In the lab, ZrS (P4/nmm) shows a volume of 19.88 Å³/atom (diffraction). PET-MAD-S 1.6 (machine-learned potential) predicts that ZrS [P63/mmc] has a volume per atom of 17.9 Å³/atom.
r2SCAN gives Hf4GaGe [P4/nbm, tetragonal] ((1+1) SL) a volume per atom of 19.3 Å³/atom.
PBEsol predicts that Ga2Se2S [I41md, tetragonal] has a volume per atom of 27.4 Å³/atom.
MACE-MPA-0 (machine-learned potential) gives Rh2SnSiS2 [P-1, triclinic] ((4+4) SL) a volume per atom of 17.6 Å³/atom.
SOGGA predicts that Zn2CrWN4 [P3m1, trigonal] ((2+2) SL) has a volume per atom of 9.8 Å³/atom.
When Ni3Sb (Pmmn) is measured, the volume is 13.02 Å³/atom (diffraction). PBEsol predicts that Ni3Sb [Pm-3m, cubic] has a volume per atom of 12.5 Å³/atom.
HSE06 gives LuGe [Cmcm, orthorhombic] a volume per atom of 21.3 Å³/atom.
HSE06 predicts that SrCuAlN [P4/nmm, tetragonal] has a volume per atom of 17.4 Å³/atom.
PBEsol gives SnSi2Ge2C [Pc, monoclinic] ((2+2) SL) a volume per atom of 19.0 Å³/atom.
PBEsol gives MgZrO3 [R3c, rhombohedral] a volume per atom of 11.4 Å³/atom.
PBEsol predicts that LaGdTa2O8 [P2] (1 + 1 superlattice) has a volume per atom of 13.0 Å³/atom.
LDA gives Mg2Cd2CoCu3 [P4mm] (1 + 1 superlattice) a volume per atom of 14.2 Å³/atom.
PBEsol gives Fe2CoPdNi4 [Pmma, orthorhombic] ((2+2) SL) a volume per atom of 11.2 Å³/atom.
MACE-MPA-0 (machine-learned potential) predicts that Y6HfTiO2 [Pmma, orthorhombic] ((2+2) SL) has a volume per atom of 22.5 Å³/atom.
HSE06 predicts that Y2Si3Ge3 [Amm2, orthorhombic] ((1+1) SL) has a volume per atom of 19.6 Å³/atom.
PBEsol predicts that TaMoRh2 [P4/mmm, tetragonal] ((3+3) SL) has a volume per atom of 14.8 Å³/atom.
SevenNet-l3i5 (machine-learned potential) predicts that Co2Al2Ga [P-3m1, trigonal] has a volume per atom of 13.7 Å³/atom.
r²SCAN+D3(BJ) gives GeGaBiSe [P3m1, trigonal] a volume per atom of 28.1 Å³/atom.
PET-OMat-S+D3(BJ) (machine-learned potential) gives LiTlCl4 [C2/m, monoclinic] a volume per atom of 23.9 Å³/atom.
PBEsol gives AuAlSn [P42/mmc] (1 + 1 superlattice) a volume per atom of 21.5 Å³/atom.
PET-OMat-S+D3(BJ) (machine-learned potential) predicts that Ca2Mg4Se3S3 [P2/m, monoclinic] ((1+1) SL) has a volume per atom of 20.2 Å³/atom.
Measurements on LaTaO4 (Cmc21) find a volume of 13.61 Å³/atom (diffraction). r2SCAN predicts that LaTaO4 [Cmc21] has a volume per atom of 13.7 Å³/atom.
HSE06 gives NaLaNiCuAs2 [P3m1] (1 + 1 superlattice) a volume per atom of 20.5 Å³/atom.
LDA predicts that LiBSe2 [I-42d, tetragonal] has a volume per atom of 16.9 Å³/atom.